DFT results

- Co2FeSi (space group Fm-3m): r2SCAN+D4 spin moment of Co 1.53 μB, spin moment of Fe 3.09 μB; vs experiment: ordered moment = 1.2 μB (L2_1 full Heusler, for Co, 300 K, XMCD at L2), ordered moment = 2.6 μB (L2_1 full Heusler, for Fe, 300 K, XMCD at L2)
- beta-NaFeO2: AM05 calculated band gap 1.48 eV
- half-Heusler HfPdSn: PET-OMat (a learned potential that was trained on PBE), at its own relaxed structure and not DFT's volume 21.4 Å³/atom; vs experiment: volume = 20.83 Å³/atom (diffraction)
- B4C (space group Cm): r²SCAN cohesive energy 6.60 eV per atom; vs experiment: B4C (R-3m): cohesive energy = 3020 kJ/mol
- Fe2SiO4 olivine: r2SCANh calculated band gap 2.01 eV
- eta-TiNi3: rVV10 lattice constant a 5.128 Å, lattice constant c 8.372 Å; vs experiment: a = 5.11, c = 8.3 Å (η, hexagonal)
- blythite (Mn5Si3O12): LDA (remark: in the listed cell's axes, as a mean over any domains of the calculated C2/c structure) elastic constant C11 235 GPa, elastic constant C12 116 GPa, elastic constant C13 116 GPa, elastic constant C33 235 GPa, elastic constant C44 44.9 GPa, elastic constant C66 44.9 GPa
- 1:2 ordered perovskite Ba3MgTa2O9: revPBE lattice constant a 5.866 Å, lattice constant c 7.205 Å; vs experiment: a = 5.782, c = 7.067 Å (trigonal)